Computed values

MgCaGe₂Si₂ [R3m, #160], (112̄0) slab, 7.7-Å-thick slab / DFT-r2SCAN (remark: doubtful) / average DOS within approximately ±0.2 eV of the Fermi level: 0.137 states/eV per atom
bcc strontium, (110) slab, 16.5-Å-thick slab / SevenNet-l3i5 (machine-learned potential) / surface energy σ: 0.14 J/m2
SnGe₃SeSTe₂ [Pm, #6] / DFT-PBE / polycrystalline transverse sound velocity: 1.726 km s⁻¹ / Debye temperature from elastic constants: 190.4 K
2H-TaS2 [P63/mmc] / PET-OMat-S (machine-learned potential) (remark: doubtful: it includes the strain energy of another functional's geometry) / ΔHf: -1.04 eV atom⁻¹; vs experimental value: formation enthalpy = -354 kJ/mol (powder, Kubaschewski's thermochemical tables)
TiGeSi₂N₄O₂ [P1, #1] / GW (G0W0 from PBE) / theoretical band gap: 4.80 eV
W4Mo [Fmmm], (010) surface, 6.7 Å film / DFT-PBE (remark: doubtful: it includes the strain energy of another functional's geometry) / surface energy σ: 3.28 J/m2
GeTe, (11-20) film, about 8 Å thick, with Cd for the outermost Ge / rev-vdW-DF2 / mean nearest-neighbour (NN) spacing: 2.797 angstrom / thickness excluding van der Waals radii: 7.049 angstrom / shortest interatomic distance between a substituted site and the remainder of the film: 2.802 angstrom
MoSeTe, neutral antisite Se on the Mo sublattice in a sheet, 36 atoms per supercell / DFT-PBE (remark: doubtful) / work function φ: 4.76 eV
Sn₆Ge₃Si₅ [Cm, #8], substitutional Sb impurity at the Sn site (site 2 of 6), 16.7% Sb substitution / r2SCAN+rVV10 / average DOS within approximately ±0.4 eV of the Fermi level: 0.231 states/eV per atom
In2CS [P3m1], (11-20) surface, 5.7 Å film / DFT-PBEsol / ionization potential (IP): 4.77 eV
BiSbSeTe₂ [Cm, #8], (010) slab, 4.2-Å-thick slab / WC / ionization potential (IP): 4.82 eV
Al₅Ni [P2/m, #10], (001) slab, 6.6-Å-thick slab / DFT-r2SCAN / surface energy σ: 0.96 J/m2
beryllium diiodide [C2/c, #15], substitutional Li impurity at the Be site, substitution level 1/10 / PBE+D3(BJ) / substitutional energy: -0.09 eV
yttrium monochloride [R3̄m, #166], two-dimensional structure, number of layers: 2 / rev-vdW-DF2 / cleaving energy: 0.23 J/m2
SnSi₅ [Imm2, #44], (010) slab, 17.8 Å thick hydrogen-passivated film / HSE06@PBE / theoretical band gap: 1.13 eV
In₂SeS [Pmn2₁, #31], (100) slab, 6.1-Å-thick slab / DFT-PBEsol / ionization potential (IP): 5.42 eV
AlInCu₂O₄ [P3̄m1, #164], neutral antisite Cu on the In sublattice, 32 atoms per supercell / DFT-PBE (remark: doubtful: the moment doesn't fit the electron count, so bands are partly filled on this k-mesh) / total spin moment ms of the cell: 1.677 μB / highest spin moment of any atom: 0.714 μB
dicobalt boride [I4/mcm, #140] / DFT-PBEsol / ΔHf: -0.30 eV atom⁻¹
B33 ZrNi [Cmcm], (010) surface, 14.8 Å film / DFT (LDA) (remark: doubtful: it includes the strain energy of another functional's geometry) / surface energy σ: 1.90 J/m2
CuPt-ordered Ga2PAs [R3m], neutral P-on-Ga antisite (next to 1 Ga and 3 P), 28-atom cell / rSCAN / theoretical largest eigenvalue gap in the neighborhood of the Fermi level: 0.270 eV / theoretical E_LUMO − E_HOMO: 0.237 eV; vs experimental value: undoped Ga2PAs (alloy, F-43m): band gap = 2.0 eV (300 K)
HfGe₂N₄ [R3m, #160], neutral vacant Hf site (4-fold site), 28 atoms per supercell / DFT-PBE (remark: doubtful: the moment doesn't fit the electron count, so bands are partly filled on this k-mesh) / total spin moment ms of the cell: 2.34 μB / highest spin moment of any atom: 0.477 μB
GeSb2Se2Te2, Bi substituting for Te (site 1 of 2) in a sheet, 1 in 8 / HSEsol / theoretical largest eigenvalue gap in the neighborhood of the Fermi level: 0.723 eV / theoretical E_LUMO − E_HOMO: 0.000 eV / highest spin moment of any atom: 0.097 μB
Ni₃Fe₂ [C2/m, #12] / DFT (LDA) / unit cell dimension a: 8.107 angstrom / unit-cell parameter b: 2.432 angstrom / unit-cell parameter c: 5.991 angstrom / mass density: 9.271 g/cc / mean nearest-neighbour (NN) spacing: 2.422 angstrom / conventional-cell β: 119.2 degrees
HfTa3C4 [Pm-3m], neutral Hf-on-Ta antisite, 32-atom cell, from the pure elements / DFT-PBE / E_f: -0.83 eV
SnPbSe₂ [R3̄m, #166] / DFT-PBE / volume per atom: 28.8 Å³/atom
MoWSi₄ [C2/m, #12], (100) slab, 3.9-Å-thick slab / DFT-PBE / average DOS within approximately ±0.2 eV of the Fermi level: 1.145 states/eV per atom
Ni₃RuN [C2/m, #12] / DFT-PBE / min. internuclear distance: 1.857 angstrom
Cu [Fm-3m] / DFT-PBEsol / average DOS within approximately ±0.4 eV of the Fermi level: 0.316 states/eV per atom / direction-averaged Drude plasma frequency: 9.104 eV / product of resistivity and electron mean free path, averaged over directions: 6.543 10⁻¹⁶ Ω m²; vs experimental value: plasma energy = 9.04 eV (unscreened Drude value)
MoTe₄Br [P1̄, #2], two-dimensional structure, 1-layer-thick film / PBE+D3(BJ) / conduction-band effective mass: 0.38 m_e
SnGaTe₂ [P4/mmm, #123], (110) slab, 15.2-Å-thick slab / rev-vdW-DF2 / average DOS within approximately ±0.2 eV of the Fermi level: 0.506 states/eV per atom
Al₃GaAsSb₃ [R3m, #160] / DFT-PBE / volume per atom: 28.5 Å³/atom
indium(II) sulfide [C2/m, #12], two-dimensional structure, number of layers: 5 / PBE+D3(BJ) / CBM depth below vacuum: 4.25 eV